Calculated properties

Experimentally, unstrained ZnTe (F-43m) has a volume of 28.08 Å³/atom (diffraction). ZnTe in F-43m (+0.8% uniaxial strain along [111]) was studied in PET-MAD-S 1.6 (machine-learned potential), where its volume equals 28.6 Å³/atom.

intermetallic Nb₂MoRu₉ in P3̄m1, No. 164 was studied in GGA-PBEsol, where its volume equals 14.1 Å³/atom.

When Mg2Y (P63/mmc) is measured, the volume is 25.47 Å³/atom (diffraction). intermetallic Mg₂Y in P6/mmm, No. 191 was studied in OFR2, where its volume equals 25.5 Å³/atom.

the francium rubidium potassium hydride Fr₂RbK₃H₆ in Cm, No. 8 was studied in GGA-PBEsol, where its volume equals 25.9 Å³/atom.

TiAgAl3 in P3m1 was studied in PET-MAD-S 1.6 (machine-learned potential), where its volume equals 17.8 Å³/atom.

the sodium mercury telluride NaHgTe in C2/m, No. 12 was studied in optB88-vdW, where its volume equals 32.7 Å³/atom.

In the lab, unstrained WAlO4 (C2/m) shows a volume of 9.78 Å³/atom (diffraction). Within GGA-PBEsol, the tungsten aluminum oxide WAlO₄ in C2/m, No. 12 ((010) plane strained biaxially by -1%) is found to have a volume of 9.8 Å³/atom.

intermetallic Ca₂AgAu in Amm2, No. 38 was studied in rSCAN, where its volume equals 26.0 Å³/atom.

When Cd (P63/mmc) is measured, the volume is 21.59 Å³/atom (diffraction). hcp Cd in P63/mmc was studied in DFT-LDA, where its volume equals 20.0 Å³/atom.

the vanadium tantalum titanium carbide VTa₄TiC₆ in P3̄m1, No. 164 was studied in HSE, where its volume equals 10.5 Å³/atom.

ZnCu₂GeTe₄ in I4̄2m, No. 121 was studied in r²SCAN, where its volume equals 27.2 Å³/atom.

the thallium copper oxide TlCu₃O₂ in P2, No. 3 was studied in MACE-MPA-0+D3(BJ) (machine-learned potential), where its volume equals 15.8 Å³/atom.

ordered Ga₀.₂Al₀.₈As in Cm, No. 8 was studied in r²SCAN, where its volume equals 22.9 Å³/atom.

Ca₂LiSbO in P4/mmm, No. 123 was studied in DFT-LDA, where its volume equals 18.7 Å³/atom.

AgYCaSrSe₄ in P2/m, No. 10 ((001) plane strained biaxially by +1.6%) was studied in GGA-PBEsol, where its volume equals 25.7 Å³/atom.

When AgInSe2 (I-42d) is measured, the volume is 27.00 Å³/atom (diffraction). Within PET-MAD-S 1.6 (machine-learned potential), CuAu-ordered silver indium selenide is found to have a volume of 27.9 Å³/atom.